HSE06 predicts that Ba2RuRhGe2 (P-4m2) (+0.5% uniaxial strain along [100]) (remark: without LO-TO splitting) has a highest phonon wavenumber at q = 0 (without LO–TO splitting) of 269 cm-1.
PBEsol predicts that Sc2GeSnO6 (No. 146) has a directional harmonic mean hole mass ⟨1/m_h*⟩⁻¹ of 2.126 m_0, an isotropic shear modulus μ (Hill approximation) of 51.10 GPa, a VRH Young's modulus of 138.1 GPa, a stiffness matrix element C11 of 249.2 GPa and a stiffness matrix element C12 of 162.4 GPa.
HSE06 predicts that Ti3NbC2N2 (No. 99) (remark: doubtful: it includes the strain energy of another functional's geometry) has a formation energy per atom of -1.34 eV atom⁻¹.
HSE06 predicts that GdGa3O6 (No. 146) (uniaxial strain ∥ [0001]: -1.2%) has a maximum atom-resolved spin moment of 6.911 μB, a total energy per atom referenced to zero strain of 1.059 meV per atom and an applied uniaxial stress (σ > 0 for tension) of -2.635 GPa.
HSE06 predicts that MgSe2 (No. 166) (under biaxial strain of +3.6% in the (0001) plane, other dimensions fixed) has an average nearest-neighbor distance of 2.523 Å, a minimum distance from Se to its nearest neighbors of 2.383 Å and a maximum first-shell Se–neighbour separation r_max of 2.383 Å.
r²SCAN predicts that KSbTe2 (C2/c) has an atomic volume of 40.8 Å3/atom.
r2SCAN+rVV10 gives FeAl (No. 74) (biaxial ε_∥ = +3%, (001) plane) an atomic volume of 13.2 Å3/atom. Measurements on unstrained FeAl (Pm-3m) find a volume of 12.32 Å³/atom (diffraction).
r²SCAN predicts that Fe2Pt3Ni (No. 12) (remark: without LO-TO splitting) has a highest phonon wavenumber at q = 0 (without LO–TO splitting) of 232 cm-1.
r2SCAN+SOC gives LuMoO4Cl (No. 2) (biaxial ε_∥ = -1%, (001) plane) a calculated E_g of 3.30 eV.
PBEsol predicts that PbCdS2 (No. 31) (P = 1 GPa) (remark: without LO-TO splitting) has a highest phonon wavenumber at q = 0 (without LO–TO splitting) of 260 cm-1.
HSE06 gives Cd2In2O5 (No. 160) an atomic volume of 14.6 Å3/atom.
r²SCAN gives RbScTe2 (No. 166) a formation energy per atom of -1.48 eV atom⁻¹.